Simulation summary

gallium nitride
functional: revPBE+D3
elastic constant C33: 368 GPa
elastic constant C44: 88.3 GPa
elastic constant C66: 104 GPa
experimental value: C33 398 GPa (single crystal, 300 K), C44 105 GPa (single crystal, 300 K), C66 122 GPa (wurtzite, Brillouin scattering)

penroseite (nickel diselenide)
functional: BEEF-vdW
spin moment of Ni: 0.00 μB